Computed values

Compound & Symmetry & lab value & Method & Remark & Result \\
\hline
Cs4BaS3 & Cmcm & - & PBE & - & volume 55 Å³ per atom \\
BaHgO2 & P-31m & - & r²SCANh & - & formation energy -1.7 eV per atom \\
LiCrVF6 & R3 & - & r²SCAN & - & computed band gap 0.9 eV \\
wolframite InTaO4 & - & bulk modulus = 179 GPa (powder, X-ray diffraction under pressure) & r²SCAN & - & bulk modulus 190 GPa \\
K2ZnS2 & Ibam & - & r²SCAN+rVV10 & - & net magnetic moment 0.0 μB per atom \\
CaV2SiO6 & Cc & - & r²SCAN+U & - & volume 12 Å³ per atom \\
GdPd6Pt2Bi & Amm2 & - & r²SCAN & the magnetic order is undecided & net magnetic moment 0.7 μB per atom \\
MnRhO3 & R-3 & - & r²SCAN+rVV10 & - & largest atomic moment 3.47 μB; magnetisation 0.90 T; size of the spin polarisation at Fermi level 100 %; lead of parallel spins over the best other order 42.6 meV per magnetic atom \\